Calculated properties

| compound | space group | case | method | result | experiment |
|---|---|---|---|---|---|
| Pb$_{2}$CsI$_{4}$Cl | I4/mcm, No. 140 | - | r2SCAN+rVV10 | cell volume per atom 38.0 Å³ per atom | - |
| BaCa5O6 | C2/m | - | HSE06 | enthalpy of formation -2.86 eV per atom | - |
| Mo$_{2}$CeO$_{7}$ | P2$_{1}$/m, No. 11 | - | r2SCAN+U | D$_{calc}$ 5.72 g/cm3 | - |
| GaCrW$_{4}$B$_{2}$ | I4/mcm, No. 140 | no spin | r2SCAN | bulk modulus B$_{0}$ 302 GPa | - |
| Al$_{4}$NiEu | Cmcm, No. 63 | - | r2SCAN | D$_{calc}$ 4.99 g/cm3; formation energy ΔE$_{cp}$ relative to the most competing phases 5 meV per atom; cohesive energy (E$_{coh}$) 4.03 eV per atom; density of states at the Fermi level 0.36 per eV per atom | - |
| VAgP$_{2}$S$_{6}$ | P2/c, No. 13 | - | r2SCAN | cell volume per atom 21.6 Å³ per atom | volume = 20.47 Å³/atom (diffraction) |
| cherepanovite (rhodium monoarsenide) | - | - | r2SCAN | enthalpy of formation -0.52 eV per atom | - |
| MgLiF$_{3}$ | R3c, No. 161 | - | r2SCAN | cell volume per atom 9.9 Å³ per atom | - |
| Zn$_{3}$Pd$_{2}$Rh | P4/mmm, No. 123 | no spin | r2SCAN | enthalpy of formation -0.58 eV per atom | - |
| Fe2ZnAl5 | Pnnm | - | r2SCAN | calculated band gap 0.00 eV | - |
| ZnMn$_{2}$As$_{2}$ | Cm, No. 8 | - | r2SCAN+rVV10 | enthalpy of formation -0.33 eV per atom | - |
| SbCl3 | I-43m | - | r2SCAN | net magnetization 0.00 Bohr magnetons per atom | - |
| (NH$_{4}$)$_{2}$B$_{4}$O$_{7}$·H$_{2}$O | C2, No. 5 | - | r2SCAN | net magnetization 0.00 Bohr magnetons per atom | - |
| FeMn$_{2}$F$_{6}$ | Pnnm, No. 58 | - | r2SCAN+U | D$_{calc}$ 4.01 g/cm3 | - |
| Co$_{3}$Cu$_{3}$O$_{8}$ | Imm2, No. 44 | - | r2SCAN | enthalpy of formation -1.01 eV per atom | - |
| Pt$_{2}$Ni$_{2}$FeTh | Cmmm, No. 65 | - | PBEsol, harmonic | lowest non-acoustic phonon frequency at Γ using the PBEsol functional (negative values denote imaginary modes) 65 cm^-1; highest zone-centre vibrational frequency in PBEsol neglecting LO–TO splitting 305 cm^-1; lowest phonon frequency at cell-doubling q-points (PBEsol, negative if imaginary) 41 cm^-1; GGA-PBEsol frequency of the leading phonon instability (negative, 0 if absent) 0 cm^-1; maximum phonon frequency (PBEsol) 329 cm^-1; average phonon frequency (PBEsol) 156 cm^-1 | - |
| Mg$_{8}$O$_{9}$H$_{2}$ | P-1, No. 2 | - | r2SCAN+rVV10 | bulk modulus B$_{0}$ 138 GPa | - |
| Mn$_{3}$Cd$_{5}$I$_{16}$ | C2, No. 5 | - | r2SCAN+rVV10 | net magnetization 0.00 Bohr magnetons per atom | - |
| α-copper(II) iodate | - | - | HSE06 | calculated minimum direct energy gap 3.63 eV | - |
| Ta3O4 | P-1 | - | HSE06 | calculated band gap 1.84 eV | - |
| AgMgSc | I4mm, No. 107 | - | r2SCAN | enthalpy of formation -0.15 eV per atom | - |
| Ba2SiO3S | R-3m | - | PBE | cell volume per atom 22.7 Å³ per atom | - |
| niobium oxytriiodide | C2, No. 5 | - | r2SCAN+D4 | D$_{calc}$ 5.04 g/cm3; formation energy ΔE$_{cp}$ relative to the most competing phases -2 meV per atom | - |
| titanium trichloride | P-1, No. 2 | - | r2SCAN+U+rVV10 | transport spin polarization for the optimal current direction 0.0 %; max. AM spin splitting 0.00 eV; mean altermagnetic band splitting 0.000 eV | - |